Q: What does r2SCAN give for NiGeAs (F-43m)?
A: The volume is 16.0 Å³/atom.

Q: What does LDA give for HfPI (P3m1)?
A: The volume is 25.2 Å³/atom.

Task: estimate the PET-OMAD-S (machine-learned potential) result for Ti2W5 (Fmmm) (under uniaxial strain of -1% in the [100] direction).
Answer: volume 15.6 Å³/atom

Task: estimate the SevenNet-0 (machine-learned potential) result for ScNbO4 (Cmmm).
Answer: volume 12.3 Å³/atom

Q: What does PBE give for Mo (at p = 3 GPa)?
A: The volume is 15.6 Å³/atom.
In experiments on Mo (Im-3m) at ambient pressure, the volume is 15.58 Å³/atom (diffraction).

Task: estimate the PBE result for InGa2AlO6 (Cm).
Answer: volume 11.6 Å³/atom

Q: What does MACE-MPA-0 (machine-learned potential) give for Cu3Fe (Fm-3m)?
A: The volume is 12.1 Å³/atom.

Task: estimate the PBEsol result for AgInSTe (I212121).
Answer: volume 28.0 Å³/atom

Task: estimate the PET-OMAD-S (machine-learned potential) result for Zn3As2 (Pn-3m) (at p = 1.5 GPa).
Answer: volume 19.6 Å³/atom
In experiments on Zn3As2 (Pn-3m) at ambient pressure, the volume is 19.61 Å³/atom (diffraction).

Q: What does AM05 give for cubic perovskite BaZrO3?
A: The volume is 14.7 Å³/atom.
When it is measured, the volume is 14.73 Å³/atom (diffraction).

Q: What does PBEsol give for calcite-type CrBO3 (opposite spins on successive (0001) layers)?
A: The volume is 8.5 Å³/atom.
Measurements on CrBO3 (R-3c) find a volume of 8.59 Å³/atom (diffraction).

Task: estimate the LDA result for α-PbO ((001) plane strained biaxially by +0.75%).
Answer: volume 18.9 Å³/atom
When unstrained PbO (P4/nmm) is measured, the volume is 19.83 Å³/atom (295 K, diffraction).

Q: What does SCAN give for rock-salt HfC?
A: The volume is 12.3 Å³/atom.

Q: What does MACE-MPA-0 (machine-learned potential) give for In4PBi3 (Amm2) (+1% uniaxial strain along [010])?
A: The volume is 29.0 Å³/atom.

Task: estimate the r2SCAN result for FePt (Pm-3m) (remark: not the ground state).
Answer: volume 14.2 Å³/atom
Experiment gives FePt (P4/mmm) a volume of 13.80 Å³/atom (diffraction).

Task: estimate the rev-vdW-DF2 result for CdGeS2 (I4/mcm).
Answer: volume 25.9 Å³/atom

Task: estimate the PBEsol result for α-GeTe ((0001) plane strained biaxially by -1.6%).
Answer: volume 25.7 Å³/atom
Measurements on unstrained GeTe (Fm-3m) find a volume of 27.16 Å³/atom (diffraction).

Task: estimate the rev-vdW-DF2 result for GeBiSb3Te7 (P3m1) (under uniaxial strain of -1.6% in the [1-100] direction).
Answer: volume 31.8 Å³/atom

Task: estimate the MACE-MPA-0+D3(BJ) (machine-learned potential) result for CsSnI2Br (P4/mmm) ((001) plane strained biaxially by +2.4%).
Answer: volume 46.4 Å³/atom

Task: estimate the PET-OMat-S (machine-learned potential) result for NbTi3O8 (C2/m).
Answer: volume 11.1 Å³/atom

Q: What does LDA give for Ga4PAs3 (Amm2)?
A: The volume is 21.9 Å³/atom.

Task: estimate the PBEsol result for Si7C4Ge3 (Imm2) ((001) plane strained biaxially by -1.5%).
Answer: volume 13.8 Å³/atom

Q: What does PBE give for Hf3Si3N8 (Imm2)?
A: The volume is 11.7 Å³/atom.

Q: What does AM05 give for wurtzite AlN (P63mc) (-2.4% biaxial strain in the (0001) plane)?
A: The volume is 10.1 Å³/atom.
Experiment gives unstrained AlN (P63mc) a volume of 10.43 Å³/atom (diffraction).